First-principles data

crystal & space group & theory & result & measured \\
\hline
AgHfO(PO4) & C2/c & r²SCAN & heat of formation -2.54 eV atom⁻¹ & - \\
tetragonal InPd3Sr2Ge4 & P-4m2, No. 115 & r²SCAN & reflectivity (450 nm) 40 %; reflectivity (550 nm) 52 %; reflectivity (633 nm) 56 %; reflectivity (650 nm) 56 % & - \\
monoclinic Al2Au4Cu3 & C2/m, No. 12 & r²SCAN & CIELAB lightness 85; a* value 3; CIELAB b* 8; C* 8 & - \\
monoclinic Al3Ag7 & C2/m, No. 12 & r²SCAN & σ_abs/V for a small spherical nanoparticle in water at λ = 400–700 nm 18 μm²/μm³; σ_abs/V for a small spherical nanoparticle in water at λ = 700–1350 nm 3.0 μm²/μm³ & - \\
orthorhombic Ir2RuW & Cmcm, No. 63 & r²SCAN & heat of formation -0.36 eV atom⁻¹ & - \\
tetragonal Bi3Pd4Ba2Li & P-4m2, No. 115 & r²SCAN+rVV10 & reflectivity (450 nm) 39 %; reflectivity (550 nm) 43 %; reflectivity (633 nm) 49 %; reflectivity (650 nm) 49 % & - \\
hexagonal Sc4SbN3 & P6_3/mmc, No. 194 & r²SCAN & Drude plasma energy ħΩ_p 4.46 eV; Fermi velocity vF (rms) 5.59 ×10⁵ m/s; bulk resistivity × electron mean free path 15.6 ×10⁻¹⁶ Ω m²; ωp,min 2.92 eV; highest plasma frequency ωp in any direction 5.06 eV; product of resistivity and electron mean free path along the most favourable axis 12.7 ×10⁻¹⁶ Ω m² & - \\
orthorhombic Ga4PtPdSc2 & Amm2, No. 38 & r²SCAN & CIELAB lightness 77; a* value 1; CIELAB b* 2; C* 2 & - \\
TlRhF4 & C2/c & HSE06 & calculated band gap 2.62 eV & - \\
monoclinic ordered Cd0.5Zn0.5Te & Cm, No. 8 & r²SCAN+rVV10 & C11 80.2 GPa; C12 27.2 GPa; C13 34.0 GPa; C22 74.7 GPa; C23 36.9 GPa; C33 72.5 GPa & - \\
tetragonal ZnAu2Sc2 & P4/mbm, No. 127 & r²SCAN & Sc 3d partial density of states at the Fermi level per eV per Sc atom 1.27; Au 5d partial density of states at the Fermi level per eV per Au atom 0.074; Zn 3d partial density of states at the Fermi level per eV per Zn atom 0.008 & - \\
tetragonal FeMnSe2 & P-4m2, No. 115 & r²SCAN+rVV10 & electric field gradient Vzz at Mn 3.79 ×10²¹ V/m²; EFG asymmetry parameter η at the Mn site 0.11; magnitude of the Mn quadrupole coupling constant 30.2 MHz; highest nuclear quadrupole resonance frequency of manganese 9.05 MHz; electric field gradient Vzz at Fe 10.8 ×10²¹ V/m²; EFG asymmetry parameter η at the Fe site 0.48 & - \\
Ti4AlC2Se & P-6m2 & r²SCAN & mean interband ε″ (800–2500 nm) 34 & - \\
rhombohedral Pb3Li8 & R-3m, No. 166 & r²SCAN & average net Bader charge per Li atom 0.85 e; average net Bader charge per Pb atom -2.27 e & - \\
monoclinic TiPO4F & C2/c, No. 15 & r²SCAN & n(Ti 3d) per atom summed over filled states 1.9; Ti 3d-band center vs. VBM (occupied states) -4.02 eV; n(P 3p) per atom summed over filled states 1.0; P 3p-band center vs. VBM (occupied states) -5.03 eV; n(O 2p) per atom summed over filled states 4.9; O 2p-band center vs. VBM (occupied states) -2.71 eV & - \\
tetragonal RhThSi3 & I4mm, No. 107 & r²SCAN & interband imaginary permittivity ε″ at 3 eV 19; interband imaginary permittivity ε″ at 5 eV 12 & - \\
orthorhombic Fe2YGeC & Cmcm, No. 63 & r²SCAN & electric field gradient Vzz at Y 5.64 ×10²¹ V/m²; EFG asymmetry parameter η at the Y site 0.09; electric field gradient Vzz at Fe -3.60 ×10²¹ V/m²; EFG asymmetry parameter η at the Fe site 0.75; electric field gradient Vzz at Ge 4.70 ×10²¹ V/m²; EFG asymmetry parameter η at the Ge site 0.85 & - \\
orthorhombic LaGaO3 & Pnma & r²SCAN & bulk modulus B 178 GPa & bulk modulus 172 GPa (isothermal equation of state from diffraction to 2.2 GPa) \\
monoclinic rubidium neodymium tetraphosphate (RbNdP4O12) & C2/c, No. 15 & r²SCAN & effective mass of holes at 4° to the c-axis 4.3 m₀; hole effective mass at 4° from the normal to the bc plane 38 m₀; b-axis hole effective mass 43 m₀ & - \\
Mg2Ag5Zn2 & P-6m2 & r²SCAN & σ_abs/V for a small spherical nanoparticle in water at λ = 400–700 nm 18 μm²/μm³; σ_abs/V for a small spherical nanoparticle in water at λ = 700–1350 nm 2.8 μm²/μm³ & - \\
Ca2Au2Ge & C2/c & r²SCAN & product of resistivity and electron mean free path along the least favourable axis 45.6 ×10⁻¹⁶ Ω m² & - \\
La2Ni3PtP4 & P-4m2 & r²SCAN & n(La 5d) per atom summed over filled states 2.4; n(La 4f) per atom summed over filled states 0.2; mean energy of the filled lanthanum 4f states measured from the Fermi level -2.37 eV; n(Ni 3d) per atom summed over filled states 8.8; mean energy of the filled nickel 3d states measured from the Fermi level -2.39 eV; n(Pt 5d) per atom summed over filled states 8.9 & - \\
cubic Ta3TiC4 & Pm-3m, No. 221 & r²SCAN & interband imaginary permittivity ε″ at 3 eV 6.6; interband imaginary permittivity ε″ at 5 eV 13 & - \\
triclinic Hg2CuBaF8 & P-1, No. 2 & HSE06 & calculated minimum direct band gap 3.79 eV; calculated band-gap energy (incl. SOC) 3.71 eV & - \\